Calculated properties

Calculations on substitutional copper on the zinc site (3-fold site) in triclinic Zn₃RhCa₃ (P1̄, No. 2) (sublattice concentration 1/12) with HSE06 hybrid DFT yield a D(E) averaged from about 0.4 eV below to about 0.4 eV above E_F of 0.489 states/eV per atom.

Calculations on a neutral Sb-on-Sn antisite in Mg4SnSb (P4/mmm) (48-atom cell, from the pure elements) with MACE-MPA-0 (machine-learned potential) yield an E_form of 0.20 eV.

Calculations on In2NbPO8 (Amm2) with r2SCAN meta-GGA yield a calculated bandgap of 3.18 eV.

With HSE06 hybrid DFT, we obtain for substitutional copper on the calcium site (site 3 of 3) in calcium metasilicate-walstromite (sublattice concentration 1/6) a calculated electronic gap between occupied and empty levels of 3.888 eV, a net spin magnetization integrated over the cell of 1 Bohr magnetons and a max. atomic spin moment m_s of 0.748 Bohr magnetons.

Calculations on orthorhombic Zn₅Pt₆Mn (Cmmm, No. 65) with MACE-MPA-0 (machine-learned potential) (remark: not the ground state) yield a ΔH_f of -0.55 eV atom⁻¹.

Calculations on substitutional zinc on the gallium site in tetragonal GaRh₂LaGe (I4mm, No. 107) (sublattice concentration 1/5) with r2SCAN+D3(BJ)-ATM+SOC yield a D(E) averaged from about 0.4 eV below to about 0.4 eV above E_F of 0.475 states/eV per atom.

With r2SCAN meta-GGA, we obtain for Ta substituting for Mg in Mg2SiO4 (Fd-3m) (1 in 8) a net spin magnetization integrated over the cell of 0.999 Bohr magnetons.

With N12, we obtain for orthorhombic Hg₂MgS₃ (Cmc2₁, No. 36) (remark: doubtful: it includes the strain energy of another functional's geometry) a ΔH_f of -0.47 eV atom⁻¹.

With r2SCAN+SOC, we obtain for substitutional lithium on the rhodium site in A15 RhNb₃ (sublattice concentration 1/8) an energy of substitution of 2.82 eV.

Calculations on the neutral zirconium self-interstitial in orthorhombic Zr₂HfO (Pnna, No. 52) (32-atom host supercell, chemical potentials taken from the elemental phases) with r2SCAN+D3(BJ) yield an E_form of 4.33 eV.

Calculations on hexagonal SnMn₃ (P6₃/mmc, No. 194) with r2SCAN meta-GGA yield a D(E) averaged from about 0.2 eV below to about 0.2 eV above E_F of 0.795 states/eV per atom, a spin polarization P close to the Fermi level of -54.29 % and a max. atomic spin moment m_s of 3.856 Bohr magnetons. Experiment gives it an ordered moment of 3 μB (for Mn, by neutron diffraction).

Calculations on the (110) surface of Sr3Ca4Zn (P4/mmm) (13.7 Å film) with BEEF-vdW (remark: doubtful: it includes the strain energy of another functional's geometry) yield a surface energy γ of 0.43 J/m².

With DFT (PBEsol), we obtain for triclinic Sn₈Ni₃CoPd₂ (P1, No. 1) a ΔH_f of -0.34 eV atom⁻¹.

With rVV10, we obtain for a sheet of Ga2TeS (C2/m) (1 layer) a cleavage energy E_cl of 0.29 J/m².

With optB88-vdW, we obtain for substitutional silver on the gold site (5-fold site) in orthorhombic AlZn₄Au₃Sr₂ (C222, No. 21) (sublattice concentration 1/9) a D(E) averaged from about 0.4 eV below to about 0.4 eV above E_F of 0.438 states/eV per atom.

Calculations on orthorhombic Co₅NiPt₄ (Cmmm, No. 65) with r2SCAN+rVV10 yield a D(E) averaged from about 0.4 eV below to about 0.4 eV above E_F of 0.813 states/eV per atom, a spin polarization P close to the Fermi level of -61.75 % and a max. atomic spin moment m_s of 2.140 Bohr magnetons.